Within DFT (PBEsol), Ti-site Mo (Mo_Ti) in C15 TiCo2 (#227) (site fraction 1/8) is found to have a length of lattice vector a of 6.544 Å, an average nearest-neighbor distance at the 16-coordinate dopant site of 2.732 Å and a relative variation of the volume per atom of -0.123 %.
Sn-site Sb (Sb_Sn) in La2CaSnO6 (#148) (site fraction 1/4) was studied in DFT (PBE), where its length of lattice vector a equals 6.027 Å, its c equals 14.46 Å, its average nearest-neighbor distance at the 6-coordinate dopant site equals 2.147 Å and its relative variation of the volume per atom equals 1.095 %.
Within r2SCAN meta-GGA, PtTe2 (P-3m1) is found to have a length of lattice vector a of 4.046 Å and a c of 5.518 Å. In the lab, it shows a = 4.02 Å (CdI2 type).
Cd substituting for Bi (site 2 of 2) in a sheet of GeBi2Te4 (1 in 8) was studied in DFT (PBEsol), where its length of lattice vector a equals 4.233 Å, its vertical distance between the top and bottom atoms equals 11.13 Å, its average nearest-neighbor distance at the 6-coordinate dopant site equals 3.041 Å and its relative variation of the area per atom equals -1.063 %.
Within DFT (PBE), FeCo2Pd (#99) is found to have a length of lattice vector a of 2.636 Å, a c of 7.119 Å, a crystal density of 9.407 g/cm³, a mean nearest-neighbour (NN) spacing of 2.502 Å and a smallest interatomic separation of 2.424 Å.
Ga-site Hg (Hg_Ga) (site 2 of 2) in γ-GaSe (#160) (site fraction 1/14) was studied in PBE+D3(BJ), where its length of lattice vector a equals 3.815 Å, its c equals 23.41 Å, its average nearest-neighbor distance at the 4-coordinate dopant site equals 2.658 Å and its relative variation of the volume per atom equals 0.080 %.
Within rev-vdW-DF2, Se-site Te (Te_Se) (site 1 of 3) in WMoSSe3 (#156) (site fraction 1/12) is found to have a length of lattice vector a of 3.282 Å, a c of 12.99 Å, an average nearest-neighbor distance at the 3-coordinate dopant site of 2.714 Å and a relative variation of the volume per atom of 1.631 %.
Within DFT (PBEsol), Sr2Ni2SiGe (#25) is found to have a length of lattice vector a of 3.997 Å, a unit-cell parameter b of 4.617 Å and a c of 6.929 Å.
rhombohedral LaAlO3 was studied in DFT (PBEsol), where its length of lattice vector a equals 5.353 Å, its c equals 13.04 Å, its crystal density equals 6.583 g/cm³, its mean nearest-neighbour (NN) spacing equals 2.016 Å and its average distance between Al and its 6 nearest neighbours equals 1.899 Å. In experiments on it, a = 3.793 Å (perovskite, pseudocubic perovskite cell) and the density is 6.51 g/cm³ (rhombohedral perovskite).
C-site N (N_C) (next to 3 Mo and 1 Si) in MoSiC2 (#186) (site fraction 1/16) was studied in r2SCAN meta-GGA, where its length of lattice vector a equals 3.097 Å, its c equals 11.14 Å, its average nearest-neighbor distance at the 4-coordinate dopant site equals 1.995 Å and its relative variation of the volume per atom equals -0.623 %.
Within PBE+D3(BJ), S-site P (P_S) (site 2 of 3) in NbWS3Se (#25) (x_P = 16.7%) is found to have a length of lattice vector a of 3.260 Å, a unit-cell parameter b of 12.02 Å, a c of 5.676 Å, an average nearest-neighbor distance at the 3-coordinate dopant site of 2.439 Å and a relative variation of the volume per atom of -0.684 %.
P-site Si (Si_P) (next to 4 In) in In3AlP2As2 (#25) (site fraction 1/8) was studied in r2SCAN meta-GGA, where its length of lattice vector a equals 4.153 Å, its unit-cell parameter b equals 8.369 Å, its c equals 5.908 Å, its average nearest-neighbor distance at the 4-coordinate dopant site equals 2.552 Å and its relative variation of the volume per atom equals 0.472 %.
Al7AsSb6 (#160) was studied in r2SCAN meta-GGA, where its length of lattice vector a equals 4.325 Å and its c equals 74.11 Å.
Pb3SSe2 (#71) was studied in DFT (PBE), where its length of lattice vector a equals 4.344 Å, its unit-cell parameter b equals 6.156 Å, its c equals 13.04 Å, its crystal density equals 7.728 g/cm³, its mean nearest-neighbour (NN) spacing equals 3.047 Å and its smallest interatomic separation equals 3.015 Å.
Al16GeP15 (#217) was studied in DFT (PBE), where its length of lattice vector a equals 11.06 Å.
Hf4S7O (#1) was studied in DFT (PBEsol), where its length of lattice vector a equals 5.941 Å, its unit-cell parameter b equals 6.037 Å and its c equals 6.343 Å.
Pd2GeSi (#31) was studied in DFT (PBE), where its length of lattice vector a equals 3.468 Å, its unit-cell parameter b equals 5.816 Å, its c equals 6.272 Å, its crystal density equals 8.231 g/cm³, its mean nearest-neighbour (NN) spacing equals 2.495 Å and its smallest interatomic separation equals 2.451 Å.
Zn5S3Se2 (#119) was studied in r2SCAN meta-GGA, where its length of lattice vector a equals 3.891 Å and its c equals 27.46 Å.
ZrCoH3 (Cmcm) was studied in DFT (PBE), where its length of lattice vector a equals 3.532 Å, its unit-cell parameter b equals 10.39 Å, its c equals 4.322 Å, its crystal density equals 6.415 g/cm³, its mean nearest-neighbour (NN) spacing equals 1.748 Å and its smallest interatomic separation equals 1.612 Å. As measured, it has a = 3.527, b = 10.463, c = 4.343 Å (powder, 298 K, diffraction, on the paper's own axes) and a density of 6.5 g/cm³.
Nb-site vanadium in HfNbS4 (#164) (site fraction 1/4) was studied in PBE+D3(BJ) (remark: doubtful), where its length of lattice vector a equals 3.471 Å, its c equals 11.40 Å, its average nearest-neighbor distance at the 6-coordinate dopant site equals 2.441 Å and its relative variation of the volume per atom equals -0.444 %.
In-site Pb (Pb_In) (next to 3 As and 1 P) in InGaPAs (#156) (site fraction 1/8) was studied in DFT (PBEsol), where its length of lattice vector a equals 4.078 Å, its c equals 13.51 Å, its average nearest-neighbor distance at the 4-coordinate dopant site equals 2.681 Å and its relative variation of the volume per atom equals 1.191 %.
GaAl3O6 (#148) was studied in DFT (PBE), where its length of lattice vector a equals 4.872 Å, its c equals 26.52 Å, its crystal density equals 4.508 g/cm³, its mean nearest-neighbour (NN) spacing equals 1.883 Å and its average distance between Ga and its 6 nearest neighbours equals 2.013 Å.
Ga substituting for Ge in ilmenite-type ZnGeO3 (R-3) (25% Ga) was studied in DFT (PBE), where its length of lattice vector a equals 5.071 Å, its c equals 14.01 Å, its average nearest-neighbor distance at the 6-coordinate dopant site equals 2.005 Å and its relative variation of the volume per atom equals 0.476 %.
CdSnPAs (#160) was studied in DFT (PBEsol), where its length of lattice vector a equals 4.247 Å, its c equals 20.61 Å, its crystal density equals 5.215 g/cm³, its mean nearest-neighbour (NN) spacing equals 2.567 Å and its smallest interatomic separation equals 2.556 Å.
Si-site B (B_Si) (site 3 of 3) in Ge5Si3 (#156) (site fraction 1/12) was studied in DFT (PBE), where its length of lattice vector a equals 3.944 Å, its c equals 13.00 Å, its average nearest-neighbor distance at the 4-coordinate dopant site equals 2.179 Å and its relative variation of the volume per atom equals -2.670 %.
Within DFT (PBEsol), Sb substituting for Ge in GeSi7 (Pmm2) (1 in 4) is found to have a length of lattice vector a of 3.874 Å, a unit-cell parameter b of 7.747 Å, a c of 5.485 Å, an average nearest-neighbor distance at the 4-coordinate dopant site of 2.574 Å and a relative variation of the volume per atom of 1.141 %.
Within r2SCAN meta-GGA, SnGeSi (#156) is found to have a length of lattice vector a of 4.171 Å, a c of 10.24 Å, a crystal density of 4.721 g/cm³, a mean nearest-neighbour (NN) spacing of 2.496 Å and a minimum pair distance r_min (H atoms omitted) of 2.389 Å.
Within DFT (PBE), Ti substituting for Ta in Ta3Sn (Pm-3n) (1 in 24) is found to have a length of lattice vector a of 5.318 Å, an average nearest-neighbor distance at the 14-coordinate dopant site of 3.094 Å and a relative variation of the volume per atom of -0.165 %.
antifluorite Be2B was studied in DFT (PBE), where its length of lattice vector a equals 4.570 Å. Measurements on it find a = 4.661 Å (fluorite type).
Within DFT (PBEsol), Cd substituting for Ag (site 8 of 9) in Mg3Ag13 (P4mm) (1 in 26) is found to have a length of lattice vector a of 4.075 Å, a c of 16.34 Å, an average nearest-neighbor distance at the 12-coordinate dopant site of 2.919 Å and a relative variation of the volume per atom of 0.659 %.
Nb-site vanadium in TaNbC (#156) (x_V = 16.7%) was studied in DFT (PBEsol), where its length of lattice vector a equals 3.085 Å, its c equals 4.905 Å, its average nearest-neighbor distance at the 3-coordinate dopant site equals 2.076 Å and its relative variation of the volume per atom equals -1.752 %.
Within r2SCAN meta-GGA, Cu-site Au (Au_Cu) in MgCuAl2 (#63) (x_Au = 12.5%) is found to have a length of lattice vector a of 3.994 Å, a unit-cell parameter b of 9.256 Å, a c of 7.091 Å, an average nearest-neighbor distance at the 9-coordinate dopant site of 2.666 Å and a relative variation of the volume per atom of 1.291 %.